Calculated properties

chalcopyrite InCuTe2; r²SCAN+rVV10; compression modulus: 52 GPa [lab value: bulk modulus 45 GPa (at room temperature)]
ordered In0.75Al1.25O3 [Ia-3d]; HSE06+D3 (remark: without LO-TO splitting); ω_max(Γ): 924 cm⁻¹